| Compound | Space group | Method | Remark | net spin moment [Bohr magnetons per atom] | lab value |
|---|---|---|---|---|---|
| D022 TaPd3 | I4/mmm | BEEF-vdW | - | 0.00 | - |
| tetragonal LaCoGe$_3$ | I4mm, tetragonal | r²SCAN0 | - | 0.11 | - |
| gaspéite (NiCO$_3$) | - | HSE06+D3 | D3 may have made this false; in its own antiferromagnetic order | 0.00 | - |
| hcp Sc | P6$_3$/mmc, hexagonal | PBE0 | - | 0.73 | - |
| CaC2-type GdC$_2$ | - | r²SCAN+rVV10 | in its own antiferromagnetic order | 0.00 | - |
| α-CoI$_2$ | P$\bar{3}$m1, trigonal | MS2 | in its own antiferromagnetic order | 0.00 | - |
| B19 TiPt | Pmma, orthorhombic | LAK | in its own antiferromagnetic order | 0.00 | - |
| triclinic La$_4$Cu$_6$MnS$_{10}$ | P$\bar{1}$, triclinic | optB88-vdW | - | 0.24 | - |
| B2 TiFe | - | vdW-DF-cx | - | 0.00 | - |
| fluorite-type LaH$_2$ | Fm$\bar{3}$m, cubic | r²SCAN+D4 | - | 0.00 | - |
| monoclinic MoO$_2$ | P2$_1$/c, monoclinic | LAK | in its own antiferromagnetic order | 0.00 | - |
| Magnéli phase V$_4$O$_7$ | - | PBE+D3 | - | 0.55 | - |
| MoPt2-type VPt$_2$ | Immm, orthorhombic | MS2 | in its own antiferromagnetic order | 0.00 | - |
| rhombohedral CrF$_3$ | R$\bar{3}$c, rhombohedral | r²SCAN+D3 | D3 may have made this false; in its own antiferromagnetic order | 0.00 | - |
| hcp Lu | - | r²SCAN+D4 | - | 0.58 | - |
| rhombohedral LuFe$_2$O$_4$ | R$\bar{3}$m, rhombohedral | AM05 | in its own antiferromagnetic order | 0.00 | net moment 0.414 μB/atom (a saturated moment, from the magnetisation) |
| tetragonal Zr$_2$Ga | I4/mcm, tetragonal | PBE+D3 | - | 0.00 | - |
| tetragonal Pb$_2$MnO$_4$ | P$\bar{4}$2$_1$c, tetragonal | B3LYP | in its own antiferromagnetic order | 0.00 | - |
| hcp Tb | P6$_3$/mmc, hexagonal | HSE06 | 4f moments left out | 0.67 | saturation moment per atom 9.34 μB (extrapolated to 0 K) |
| monoclinic CuF$_2$ | - | LAK | in its own antiferromagnetic order | 0.00 | - |
| C15 LuFe$_2$ | Fd$\bar{3}$m, cubic | HSEsol | - | 1.41 | saturation moment per atom 0.967 μB |
| monoclinic FePS$_3$ | C2/m, monoclinic | HSE06 | in its own antiferromagnetic order | 0.00 | - |
| uvarovite garnet Ca$_3$Cr$_2$Si$_3$O$_{12}$ | - | revPBE+D3 | in its own antiferromagnetic order | 0.00 | - |
| zircon-type YCrO$_4$ | - | LDA | - | 0.16 | - |